Simulation summary

stannic sulfide (space group R-3m, rhombohedral), P = 1 GPa by SevenNet-l3i5+D3(BJ) (machine-learned potential) => mean atomic volume 22 A^3/atom
BaCu2O2 (space group I41/amd), +1.5% biaxial strain in the (110) plane by rigid-ion Morse (force field) (remark: doubtful: it relaxed to a cell whose proportions differ from the given one's by over 8%) => mean atomic volume 16 A^3/atom [experiment: unstrained BaCu2O2 (I41/amd): volume = 16.48 Å³/atom (diffraction)]
cadmium(II) sulfide (space group P3m1, trigonal) by DFT-PBEsol => mean atomic volume 25 A^3/atom [experiment: CdS (F-43m): volume = 24.81 Å³/atom (diffraction)]
Nb$_2$Co$_3$Ag$_2$ (space group R3m, rhombohedral) by MACE-MPA-0 (machine-learned potential) => mean atomic volume 15 A^3/atom